{"compound": "BiNaBaS₃", "space_group": "P2₁/m", "method": "MACE-MPA-0 (machine-learned potential)", "bulk modulus B0 [GPa]": 33}
{"compound": "Ag₃RbCl₆", "space_group": "Cmmm", "method": "DFT (PBEsol)", "formation enthalpy [eV/atom]": -0.76}
{"compound": "C₂₂H₂₄S₂", "space_group": "P1̄", "system": "at 2 GPa", "method": "HSE06+D3", "conduction-band effective mass [m₀]": 4.25}
{"compound": "ZnSiP2", "space_group": "Pna21", "system": "-1.5% uniaxial strain along [100]", "method": "r2SCAN meta-GGA", "strong-absorption onset (α = 10 μm⁻¹) [eV]": 2.985, "reflectance at 589 nm [%]": 30.62, "refractive index at a wavelength of 589 nm": 3.478, "absorption index k at 589 nm": 0.001, "refractive index at a wavelength of 193 nm": 1.806, "absorption index k at 193 nm": 2.743, "measured": "unstrained ZnSiP2 (I-42d): refractive index 3.31 (at 600 nm, in the basal plane, 300 K)"}
{"compound": "BaNiF6", "space_group": "R-3m", "method": "PET-OMAD-S (machine-learned potential)", "volume [Å3/atom]": 13.4}
{"compound": "Ag2InGaS4", "space_group": "P-3m1", "method": "SevenNet-0 (machine-learned potential)", "volume [Å3/atom]": 22.7}
{"compound": "InSe2", "space_group": "P1", "method": "HSE06 hybrid DFT", "volume [Å3/atom]": 30.5}
{"compound": "TaNa₃S₄", "space_group": "I4̄2m", "method": "WC", "remark": "doubtful: it includes the strain energy of another functional's geometry", "formation enthalpy [eV/atom]": -1.10}
{"compound": "Hf₃O₅", "space_group": "C2/c", "method": "DFT (PBEsol)", "formation enthalpy [eV/atom]": -3.21}
{"compound": "Al₅In₂As₄Sb₃", "space_group": "R3m", "system": "uniaxial strain ε = +1.5% along [0001]", "method": "DFT (PBEsol)", "calculated bandgap [eV]": 0.00}
{"compound": "TaTiO₄", "space_group": "P2₁/c", "method": "HSE06 hybrid DFT", "calculated bandgap [eV]": 1.86}
{"compound": "WTaO₅", "space_group": "C2/c", "method": "GAM", "remark": "doubtful: it relaxed to a cell whose proportions differ from the given one's by over 8%", "formation enthalpy [eV/atom]": -1.87}
{"compound": "BiSn₂Ag₆Ni₃", "space_group": "P3m1", "system": "using the Ni₃Cu₆Sn₂Bi cell parameters", "method": "HSE06 hybrid DFT", "calculated bandgap [eV]": 0.00}
{"compound": "C₂H₆Cl₂STe", "space_group": "P2₁", "method": "rVV10", "remark": "without LO-TO splitting", "top zone-centre optical mode [cm-1]": 3080}
{"compound": "AuCdSb", "space_group": "P6₃mc", "system": "using the MgAuSb cell parameters", "method": "DFT (PBEsol)", "average nearest-neighbor distance [Å]": 2.791, "mean distance between the cadmium site and the 3 closest atoms [Å]": 2.818}
{"compound": "GaInAg₂Au₈", "space_group": "C2/m", "system": "ordered Immm structure", "method": "HSE06 hybrid DFT", "N(E) within ~0.4 eV of EF [states/eV per atom]": 0.247}
{"compound": "TiZrO₄", "space_group": "P4̄2₁m", "system": "uniaxial strain ε = +2% along [001]", "method": "DFT (PBEsol)", "harmonic average of the effective mass of holes over crystal directions [m₀]": 2.120, "strain-induced change in total energy [meV atom⁻¹]": 5.023, "uniaxial stress (+ tensile, − compressive) [GPa]": 7.086}
{"compound": "SrMnGa3", "space_group": "Pm-3m", "method": "DFT-LDA", "magnetization M [Bohr magnetons per atom]": 0.00}
{"compound": "Fe₂Gd₂O₃Se₂", "space_group": "I4/mmm", "method": "r2SCAN meta-GGA", "volume [Å3/atom]": 16.2}
{"compound": "HfPbO₃", "space_group": "Ima2", "system": "shear strain of +1.5% between the [001] and [010] directions", "method": "mBJ", "calculated bandgap [eV]": 3.18, "measured": "unstrained HfPbO3 (perovskite, Pbam): band gap 3.4 eV (optical measurement)"}
{"compound": "CdK₄Cl₆", "space_group": "R3̄c", "system": "+3% (0001) biaxial strain", "method": "GW (G0W0 from r²SCAN)", "calculated bandgap [eV]": 6.82}
{"compound": "LuCaNaH₆", "space_group": "P6̄", "method": "WC", "harmonic average of the effective mass of holes over crystal directions [m₀]": 1.511}
{"compound": "Bi2ScS4Cl", "space_group": "C2/m", "method": "vdW-DF3-opt1", "conduction-band effective mass [m₀]": 0.24}
{"compound": "C₆H₄N₂O₄", "space_group": "P2₁/c", "method": "HSE06+D3", "remark": "doubtful", "harmonic average of the effective mass of holes over crystal directions [m₀]": 5.194}